DFT results

KInTe2 (I-42d) by r²SCAN+rVV10 => magnetic moment 0.00 μB per atom
Rh2InAs (P21) by Meep, on r²SCAN+rVV10 => wire-grid extinction ratio at 193 nm 22.6 dB, wire-grid transmittance at 193 nm 32 %
Zr3ZnO (Cmcm) by DFT-r2SCAN => plasma energy in r2SCAN 3.47 eV, resistivity at 300 K of a square wire 8 nm wide in r2SCAN 33.8 μΩ cm, phonon-limited resistivity at 77 K by Ziman's formula in r2SCAN 8.37 μΩ cm, Drude lifetime of the electrons at 300 K in r2SCAN 7.4 fs, rise of the phonon-limited resistivity with temperature at 300 K in r2SCAN 0.367 % per K, ratio of the highest to the lowest resistivity by direction in r2SCAN 5.52
Ca2Ni12As7 (P-6, no. 174) by DFT-r2SCAN => spin polarisation of the current, negative for the minority spin 0.00 %, lowest plasma frequency of any direction 1.85 eV, highest plasma frequency of any direction 3.53 eV, resistivity times mean free path 18.1 10⁻¹⁶ Ω m², resistivity times mean free path, along the best axis 10.2 10⁻¹⁶ Ω m², resistivity times mean free path, along the worst axis 29.6 10⁻¹⁶ Ω m²
Ge2Te3 (C2, no. 5), temperature: 300 by Boltzmann equation in r²SCAN+rVV10 => mean lattice thermal conductivity at 300 K by the Boltzmann equation in r2SCAN 0.56 W/(m K), lattice thermal conductivity in its worst direction at 300 K by the Boltzmann equation in r2SCAN 0.41 W/(m K), ratio of the best direction's lattice thermal conductivity to the worst's at 300 K by the Boltzmann equation in r2SCAN 1.60, mean width of the phonons, as a share of their frequency, in r2SCAN with dispersion forces at 300 K 2.3 %, share of the lattice thermal conductivity that is tunnelling between modes in r2SCAN with dispersion forces at 300 K 10.25 %
SrZn2Sb2 (P-3m1, no. 164) by r²SCAN+rVV10 => mean linear thermal expansion at 300 K in the full quasi-harmonic approximation by r2SCAN 14.7 10⁻⁶/K, share of the positive part of the expansion at 300 K that modes with a negative Grüneisen parameter cancel, by r2SCAN with dispersion forces 1 %
rhombohedral barium cyanamide by DFT-r2SCAN => bulk modulus 40 GPa; vs experiment: BaCN2 (tetragonal, I4/mcm): bulk modulus 69 GPa (powder, 300 K, high-pressure synchrotron X-ray diffraction in diamond anvil cell)
(0001) ilmenite-type zinc metastannate surface by DFT-r2SCAN => surface energy 0.55 J/m²
langasite-type La3Ga5SnO14 by r²SCANh (remark: without LO-TO splitting) => highest zone-center phonon 771 cm⁻¹
SrMg2Pd (Cmcm, no. 63) by DFT-r2SCAN => spin polarisation of the current, negative for the minority spin 0.00 %, lowest plasma frequency of any direction 3.17 eV, highest plasma frequency of any direction 5.50 eV, resistivity times mean free path 16.8 10⁻¹⁶ Ω m², resistivity times mean free path, along the best axis 12.1 10⁻¹⁶ Ω m², resistivity times mean free path, along the worst axis 29.4 10⁻¹⁶ Ω m²
Ba2Hf7O16 (R-3, no. 148) by DFT-HSE06 (remark: without LO-TO splitting) => highest zone-center phonon 778 cm⁻¹
La2W2O9 (P-1, no. 2) by DFT-r2SCAN => calculated least direct gap 3.47 eV
lacunar spinel GaTa4Se8 by DFT-r2SCAN => mean ε2 of the transitions between bands from 800 to 2500 nm 3.78, mean absorption of a small sphere in water from 700 to 1350 nm 2.8 μm² per μm³, mean absorption of a small sphere in water from 400 to 700 nm 8.3 μm² per μm³
LiBaYTe3 (Cmcm, no. 63) by DFT-r2SCAN => magnetic moment 0.00 μB per atom
SrSi4O9 (P321, no. 150) by DFT-r2SCAN => bulk modulus 120 GPa
ScAlCO (P6_3mc, no. 186) by DFT-r2SCAN => lattice thermal conductivity along a at 300 K by the Boltzmann equation in r2SCAN 27.74 W/(m K), lattice thermal conductivity along b at 300 K by the Boltzmann equation in r2SCAN 27.74 W/(m K), lattice thermal conductivity along c at 300 K by the Boltzmann equation in r2SCAN 23.81 W/(m K), free path beyond which half of the heat is carried at 300 K by the Boltzmann equation in r2SCAN 55.5 nm, mean lattice thermal conductivity with one isotope of each element at 300 K by the Boltzmann equation in r2SCAN 26.45 W/(m K), share of the heat-carrying phonons' scattering that is by four-phonon collisions at 300 K by the Boltzmann equation in r2SCAN 3.0 %